Calculated properties

When CoCuAl2 (space group Cmmm, #65) is calculated with DFT-LDA, the calculated VBM–CBM gap is 0.00 eV.

When MgCdIn4O8 (space group F-43m, #216) is calculated with PBEsol+D3(BJ) (remark: doubtful), the harmonic average of the effective mass of holes over crystal directions is 8.890 m0.

We ran rVV10 on a neutral Ar interstitial in FeAs2 (space group Pnnm) (24-atom cell, Fe-rich) (remark: doubtful: it includes the strain energy of another functional's geometry) and found that its E_form is 10.02 eV.

When the (0001) surface of A-type Lu2O3 (space group P-3m1) (17.3 Å film) is calculated with PBE+D3, the ionization potential is 6.59 eV.

When Bi3SbSe2STe3 (space group Cm, #8) is calculated with HSE06@PBE, the calculated VBM–CBM gap is 0.67 eV.

We ran MACE-MPA-0 (machine-learned potential) on a (11-20)-oriented surface of Mo3CrN4 (space group P-6m2, #187) (4.2 Å thin film) and found that its specific surface energy is 2.00 J/m^2.

When CaSiTe3 (space group R3m) is calculated with r2SCAN+rVV10, the average DOS within approximately ±0.2 eV of the Fermi level is 0.677 states/eV per atom.

When Al4As2PSb (space group Pm, #6) is calculated with GW (G₀W₀@PBEsol), the calculated VBM–CBM gap is 1.26 eV.

When a neutral Au-on-Cu antisite defect (12-fold site) in AuCuSb (space group Pmm2, #25) (24-atom supercell, referenced to the pure elements) is calculated with GGA-PBEsol, the E_form is -0.05 eV.

We ran PBE0 on Cs2PbGeI6 (space group P4/m, #83) and found that its calculated VBM–CBM gap is 2.27 eV.

We ran r2SCAN meta-GGA on a (001)-oriented surface of TiSiGe (space group P2/c, #13) (12.0 Å thin film) and found that its E_vac − EF is 4.75 eV.

We ran DFT-LDA on a neutral Zr-site vacancy in Zr3CN (space group R3c, #161) (30 atoms per supercell) and found that its average DOS within approximately ±0.4 eV of the Fermi level is 0.609 states/eV per atom.

We ran r2SCAN meta-GGA on the (0001) surface of ReRu3 (space group P63/mmc) (6.5 Å film) (remark: doubtful: it includes the strain energy of another functional's geometry) and found that its specific surface energy is 2.82 J/m^2.

When PtAl (space group P4/mmm, #123) is calculated with revPBE (remark: doubtful: it includes the strain energy of another functional's geometry), the formation energy per atom is -0.88 eV per atom. In experiments on PtAl (P213), the formation enthalpy is -199.9 kJ/mol (quoted from the de Boer and Pretorius compilations).

We ran PBE0@PBE on a (010)-oriented surface of orthorhombic barium chloride (9.3 Å thin film) and found that its calculated lowest direct bandgap is 7.074 eV.

When BiSbSTe2 (space group Cm, #8) is calculated with GGA-PBEsol, the formation energy per atom is -0.21 eV per atom.

When a (11-20)-oriented film of ordered Mg0.5Cd0.5S (parent-cubic {110} orientation, with a thickness of about 8 Å) is calculated with HSE06@PBE, the calculated VBM–CBM gap is 3.40 eV.

When HfTiMo2Si4 (space group C2/m, #12) is calculated with r2SCAN meta-GGA, the volume per atom is 15.3 Å³ per atom.

When a (11-20)-oriented surface of In2Ga2AlAs5 (space group R3m, #160) (8.3 Å thin film) is calculated with GGA-PBEsol, the average distance from each atom to its closest neighbor is 2.475 Å, the extent of the slab's atomic coordinates along the surface normal is 7.087 Å and the minimum atomic pair distance r_min is 2.425 Å.

We ran r2SCAN+D3(BJ)-ATM+SOC on K2Ag8Te3Se3 (space group Pmm2, #25) and found that its average DOS within approximately ±0.4 eV of the Fermi level is 0.334 states/eV per atom.

When Sn substituting for As in InGa2P2As (space group Imm2) (1 in 5) is calculated with GGA-PBEsol, the energy of substitution is 1.51 eV.

We ran PET-MAD-S 1.6 (machine-learned potential) on AgAl3 (space group P-6m2, #187) and found that its volume per atom is 16.3 Å³ per atom.

We ran r2SCAN+D3(BJ)-ATM on a neutral Zn-site vacancy (site 1 of 3) in zinc orthotellurate (Zn3TeO6) (space group R3, #146) (40-atom supercell, referenced to the pure elements) and found that its E_form is 6.27 eV.

We ran MACE-MPA-0 (machine-learned potential) on ScAlInN3 (space group Cc) and found that its modulus of rigidity (Hill average) is 53.32 GPa, its Young's modulus E in the Hill approximation is 140.5 GPa, its max. Γ phonon freq. (computed cell) is 627.1 cm⁻¹, its excess enthalpy over a mechanical mixture of Cc ScIn2N3 and Cc ScAl2N3 is 23.49 meV/atom, its Poisson's ratio from the Hill-averaged bulk and shear moduli is 0.317 and its longitudinal sound speed in the polycrystalline material is 6.525 km s⁻¹.